Formula; Space group; System; Theory; Remark; Result; experiment
ordered ZnSe0.5Te0.5; P3m1; -; PET-OMat-S (machine-learned potential); -; K_0 47 GPa; -
VCoB2; I-4m2; at 5 gigapascals; PBEsol; -; DOS near E_F (about ±0.2 eV) 0.489 states/eV per atom; -
hafnium(IV) silicate (HfSiO4); Cmmm; (100)-plane biaxial strain: -1.2%; HSE06@PBE; -; theoretical VBM–CBM gap 3.65 eV; unstrained HfSiO4 (amorphous): band gap = 6.0 eV
ordered ZnTe0.75S0.25; Cc; P1 atomic arrangement with 42% mixed pairs; LAK; doubtful: it includes the strain energy of another functional's geometry; formation energy per atom -0.65 eV per atom; -
Si2VMo2N5; R3m; -; PET-OMat-S (machine-learned potential); -; formation energy per atom -0.45 eV per atom; -
LiScO2; P63/mmc; -; PBE; -; atomic volume 12.7 Å3/atom; -
MgLa2S4; Fd-3m; at 4.5 gigapascals; HSE06@PBE; -; theoretical VBM–CBM gap 2.45 eV; -
MoRu11; R32; uniaxial strain ∥ [1-100]: +1%; GFN1-xTB (tight binding); -; "E_strain 1.473 meV/atom; applied uniaxial stress (σ > 0 for tension) 2.981 GPa"; -
Ti3ReS8; P-6m2; on the lattice of Mo3ReS8; PBE+D3(BJ); -; largest atomic spin magnetic moment 0.139 μ_B; -
Co7Cu; C2/m; uniaxial [001] strain of +1%, laterally clamped; PBEsol; -; total magnetic moment per atom 1.42 μ_B/atom; -
Sc4InN5; R-3m; -0.5% uniaxial strain along [11-20]; LDA; -; "length of lattice vector c 38.55 Å; crystallographic density D_x 5.426 g/cm^3; average nearest-neighbor distance 2.222 Å; shortest Sc–neighbor distance in the first coordination shell 2.201 Å; distance from Sc to its farthest first-shell neighbor 2.239 Å; average transverse strain 0.108 %"; -
CaIrO3; Cmcm; -; optB88-vdW; -; total magnetic moment per atom 0.09 μ_B/atom; saturation moment per atom = 0.008 μB (polycrystal, 5 K, SQUID magnetometry)